Computed values

| Crystal | Functional | V/N [A^3/atom] | measured |
|---|---|---|---|
| hexagonal close-packed Pd | PET-OMat-S (machine-learned potential) | 15.4 | Pd (Fm-3m): volume = 14.75 Å³/atom (diffraction) |